DFT (PBEsol) predicts that rhombohedral GdKS$_{2}$ (No. 166) has a lattice constant a of 4.041 Å, a lattice constant c of 21.72 Å, a density of 4.226 g/cm³, a mean distance to the nearest neighbour of 2.863 Å and a shortest distance between two atoms of 2.762 Å. In experiments on GdKS2 (R-3m), a = 4.072 Å (X-ray diffraction).

r2SCAN meta-GGA predicts that substitutional tin on the bismuth site in tetragonal BiY$_{2}$O$_{2}$ (No. 139) (1 out of 5) has a lattice constant a of 3.853 Å, a lattice constant c of 13.63 Å, a mean distance from the doped site to its 20 nearest neighbours of 3.750 Å and a change in volume per atom of 0.206 %.

r2SCAN meta-GGA gives Sn substituting for Pb (next to 2 S and 4 Te) in Pb6SSeTe4 (P1) (1 in 18) a lattice constant a of 4.503 Å, a lattice constant b of 9.185 Å, a lattice constant c of 10.07 Å, a mean distance from the doped site to its 6 nearest neighbours of 3.175 Å and a change in volume per atom of -0.099 %.

r2SCAN meta-GGA predicts that orthorhombic Ga$_{2}$IrO$_{6}$ (No. 58) has a lattice constant a of 4.498 Å, a lattice constant b of 5.146 Å, a lattice constant c of 8.318 Å, a density of 7.375 g/cm³, a mean distance to the nearest neighbour of 1.922 Å and a shortest distance between two atoms of 1.912 Å.

r2SCAN meta-GGA predicts that substitutional indium on the tin site in a sheet of SnO$_{2}$ (1 out of 12) has a lattice constant a of 3.206 Å, a height between the outermost atoms of 2.003 Å, a mean distance from the doped site to its 6 nearest neighbours of 2.162 Å and a change in area per atom of 0.651 %.

HSE06 hybrid DFT gives orthorhombic TiGeO$_{4}$ (No. 18) a lattice constant a of 4.436 Å, a lattice constant b of 4.807 Å and a lattice constant c of 5.409 Å.

DFT (PBEsol) predicts that a (100) film of YIn6 (about 10 Å thick) has a lattice constant a of 6.541 Å, a lattice constant b of 8.379 Å, a mean distance to the nearest neighbour of 2.908 Å and a height between the outermost atoms of 8.712 Å.

HSE06 hybrid DFT predicts that Cd3Hg3S4Se2 (P1) has a lattice constant a of 7.329 Å, a lattice constant b of 7.351 Å, a lattice constant c of 7.352 Å, a density of 6.293 g/cm³, a mean distance to the nearest neighbour of 2.576 Å and a mean distance from Hg to its 4 nearest neighbours of 2.603 Å.